Simulation summary

Formula  Space group  System  Functional  Calculated band gap [eV]  observed
φ-AgIn<sub>2</sub>  -  -  revPBE  0.00  band gap = 0 eV (C16, a metal, no gap)
trigonal CaCd<sub>2</sub>As<sub>2</sub>  P-3m1  -  PBE+D3  0.18  -
ScY2AlO6  P-6m2  (11-20) surface, 3.5 Å film  HSEsol  4.99  -
orthorhombic Cs<sub>2</sub>Sn<sub>2</sub>Cl<sub>3</sub>Br<sub>3</sub>  Amm2  -  HSE06@PBE  1.70  CsSnCl1.5Br1.5 (alloy, Pm-3m): band gap = 2.26 eV (diffuse reflectance)